Task: estimate the r2SCAN meta-GGA result for the (10-10) face of trigonal Cd5MgS5Se (space group P31m, no. 157) (18.6 Å thick film).
Answer: calculated band gap 2.10 eV

Task: estimate the DFT (PBE) result for the (11-20) face of rhombohedral ordered GaP0.8As0.2 (space group R3m, no. 160) (5.9 Å thick film).
Answer: calculated band gap 0.48 eV
Experiment gives bulk GaP0.8As0.2 (alloy, F-43m) a band gap of 2.2 eV (300 K).

Task: estimate the r2SCAN+D3(BJ) result for the (100) face of tetragonal Cd2ZnSSe2 (space group I-4m2, no. 119) (6.3 Å thick film).
Answer: calculated band gap 1.99 eV

Q: What does DFT (PBEsol) give for the (110) face of B3 ZnO (11.3 Å thick film)?
A: The calculated band gap is 1.04 eV.
Measurements on bulk ZnO (zinc blende, F-43m) find a band gap of 3.27 eV.

Q: What does DFT (PBEsol) give for rhombohedral KO3Br (space group R3m, no. 160)?
A: The calculated band gap is 3.92 eV.

Task: estimate the DFT (PBEsol) result for the (001) surface of Ga2Al2GeO8 (space group C2/m) (22.9 Å film).
Answer: calculated band gap 1.48 eV

Q: What does AM05 give for orthorhombic W2Al2BiSb (tungsten aluminum bismuth antimonide) (space group Amm2, no. 38)?
A: The calculated band gap is 0.00 eV.

Task: estimate the r2SCAN+D3(BJ) result for orthorhombic GaAl3Sb3As (space group Amm2, no. 38).
Answer: calculated band gap 0.17 eV